Simulation summary

PBEsol predicts that the Fe-Pt-Ni compound FePt2Ni9 [P4/mmm] (ε_biax = +3% in the (110) plane) has a magnetic moment of 0.76 Bohr magnetons per atom.

r2SCAN predicts that Zn2TeS [Cm] has a mass density of 5.087 g/cm3, a mean nearest-neighbor separation of 2.415 angstrom, a unit-cell parameter a of 7.037 angstrom, a length of lattice vector b of 12.13 angstrom, a c-axis lattice parameter of 6.662 angstrom and a β angle of the conventional unit cell of 90.01 deg.

PET-OMat-S (machine-learned potential) predicts that Hf2RuNiSi2 (hafnium ruthenium nickel silicide) [R-3m] has a lowest q = 0 optical phonon frequency ν_opt (minus sign if imaginary) of 108.5 1/cm.

PBEsol predicts that copper tantalum selenide [P-43m] has a mass density of 6.493 g/cm3, a mean nearest-neighbor separation of 2.434 angstrom, a unit-cell parameter a of 5.602 angstrom and a Se-site bond length averaged over the 4 nearest neighbours of 2.435 angstrom. When it is measured, a = 5.664 Å (powder).

LDA predicts that a two-dimensional structure of bismuth trisulfide has an electron affinity of 5.49 eV.

RPBE predicts that WVS2Se2 [P-6m2] has a N(E) within ~0.2 eV of E_F of 0.225 states/eV per atom, a DOS spin polarization near E_F of -8.94 % and a maximum site-projected spin moment of 0.758 Bohr magnetons.

SevenNet-0+D3(BJ) (machine-learned potential) gives GeSi5N8 [R-3m] (ε_biax = +1.6% in the (0001) plane) an E_strained − E_unstrained of 10.67 meV atom⁻¹ and a ⟨σ_∥⟩ (tension positive) of 11.93 GPa.

LDA predicts that CdIn2SnO6 (cadmium indium tin oxide) [P-6m2] has a N(E) within ~0.2 eV of E_F of 0.097 states/eV per atom.